With r²SCAN, we obtain for W2Pt6In2P in P4/mmm, No. 123 (treated as non-magnetic) a bulk modulus of 226 GPa. Calculations on the (310) surface of Mo in Im-3m with r²SCAN yield an E_surf of 3.4 J m⁻². Experimentally, Mo (Im-3m) has a mean surface energy of 1.96 J/m² (solid at melting point). With PBE, we obtain for MoCrCo2B6 in Amm2, No. 38 a bulk modulus of 292 GPa. With r²SCAN, we obtain for MgS3 in P-421m, No. 113 an enthalpy of formation of -0.6 eV/atom. Calculations on Lu2NiCd in Fm-3m with PBE yield a net magnetic moment μ of 0.0 μB per atom. With r2SCAN+rVV10, we obtain for Pr3TiBi5 in P63/mcm an enthalpy of formation of -0.9 eV/atom. With r²SCAN, we obtain for Mn2Al3 in P4132 a calculated density of 4.54 g/cm³, a formation energy ΔE_cp relative to the most competing phases of 92 meV per atom, a cohesion energy of 3.65 eV/atom and a D(E_F) of 0.42 per eV per atom. With r2SCAN+rVV10, we obtain for Pb2Be(BO3)2 in C2, No. 5 a cell volume per atom of 14 A^3/atom. Calculations on LaY2ScO6 in P-1, No. 2 with PBE yield an enthalpy of formation of -3.5 eV/atom. Calculations on hexagonal Na3P in P63/mmc (gap: HSE06, wavelength: 589, thickness: 500) with r²SCAN yield a calculated Kane energy E_P of the lowest direct interband transition of 4.10 eV. Calculations on LuMg2AlSe5 in P-3m1 with r²SCAN yield an enthalpy of formation of -1.5 eV/atom. With a Pourbaix diagram (r2SCAN, with tabulated energies of ions and oxides), we obtain for AgCdGaSe3 in C2221, No. 20 a maximum percentage of non-O, non-H atoms lost to dissolution or gas evolution at pH 7 from −0.7 to 0.7 V of 67 %, a volume of oxygen-bearing solid products relative to the original volume at the maximum Pourbaix decomposition energy (pH 7, −0.7 to 0.7 V) of 0.2 and a largest thermodynamic driving force for aqueous decomposition at pH 7 over the −0.7 to 0.7 V potential window of 0.52 eV/atom. With r²SCAN, we obtain for Tl2TcCl6 in Fm-3m an enthalpy of formation of -1.2 eV/atom. With r²SCAN, we obtain for Cs2AgAuO2 in Fmmm a calculated energy band gap of 1.7 eV. Calculations on HgIn2S4 (mercury thioindate) in P-42c, No. 112 with r²SCAN yield a calculated energy band gap of 1.5 eV. Measurements on HgIn2S4 (spinel, Fd-3m) find a band gap of 2.0 eV. With r²SCAN, we obtain for TlAu2VO4 in P-421c a calculated density of 7.97 g/cm³, a formation energy ΔE_cp relative to the most competing phases of 61 meV per atom and a cohesion energy of 4.42 eV/atom.